## ε-iron monosilicide
PET-MAD-S 1.6+D3(BJ) (machine-learned potential) results
remark: without LO-TO splitting
highest-frequency Γ mode without LO–TO splitting: 478 cm^-1
expt.: highest zone-centre phonon 454 cm⁻¹ (cubic B20, single crystal, 4 K, far-infrared reflectivity)

## titanium orthosilicate (F-43m, no. 216), under 4 GPa
GGA-PBEsol results
remark: without LO-TO splitting
highest-frequency Γ mode without LO–TO splitting: 1122 cm^-1

## vacancy-ordered double perovskite cesium hexachlorostannate, biaxial ε∥ = -2%, (110) plane
PET-OMAD-S (machine-learned potential) results
remark: without LO-TO splitting
highest-frequency Γ mode without LO–TO splitting: 298 cm^-1
expt.: unstrained Cs2SnCl6 (vacancy-ordered double perovskite, Fm-3m): highest zone-centre phonon 308 cm⁻¹ (powder, Raman spectroscopy)

## TlAlSSe (R3m, no. 160), cell parameters taken from TlGaSSe
SevenNet-l3i5 (machine-learned potential) results
remark: without LO-TO splitting
highest-frequency Γ mode without LO–TO splitting: 299 cm^-1

## RbNaHI (P4mm), +1% uniaxial strain along [001]
GGA-PBE results
remark: without LO-TO splitting
highest-frequency Γ mode without LO–TO splitting: 742 cm^-1

## ordered Rb0.5K0.5ZnF3 (P4/mmm, no. 123)
SevenNet-l3i5 (machine-learned potential) results
remark: without LO-TO splitting
highest-frequency Γ mode without LO–TO splitting: 407 cm^-1

## Al2O3 (R-3)
GGA-PBEsol results
remark: without LO-TO splitting
highest-frequency Γ mode without LO–TO splitting: 727 cm^-1
expt.: Al2O3 (corundum, R-3c): highest zone-centre phonon 751 cm⁻¹ (ceramic, Raman backscattering)

## GeSi5C5Sn (R3)
GGA-PBE results
remark: without LO-TO splitting
highest-frequency Γ mode without LO–TO splitting: 772 cm^-1